Simulation summary

Experiment gives Cr2CuS4 (spinel, Fd-3m) a saturation moment per atom of 0.71 μB (approximate value). We ran LDA on Cr₂CuS₄ (No. 10) and found that its total magnetic moment per atom is 0.72 μ_B/atom.
When FeCo2Ge (Fm-3m) is measured, the saturation moment per atom is 1.425 μB (full-Heusler). When Heusler FeCo₂Ge is calculated with GGA-PBE, the total magnetic moment per atom is 1.42 μ_B/atom.
We ran LDA on EuMg (No. 221) and found that its total magnetic moment per atom is 3.62 μ_B/atom.
When CoRhFe₂ (No. 123) (shear strain of +2.25% between the [100] and [001] directions) is calculated with GGA-PBEsol, the total magnetic moment per atom is 2.14 μ_B/atom.
When IrLiF₆ (No. 148) is calculated with RPBE, the total magnetic moment per atom is 0.25 μ_B/atom.
When Sc3Mn2Ge3 (Cmcm) is calculated with GGA-PBE, the total magnetic moment per atom is 0.00 μ_B/atom.
We ran LDA on ReMo₂NbS₈ (No. 156) ((0001) biaxial strain, ε = +3%) and found that its total magnetic moment per atom is 0.00 μ_B/atom.
When double perovskite MoNiBa₂O₆ is calculated with revTPSS, the total magnetic moment per atom is 0.20 μ_B/atom.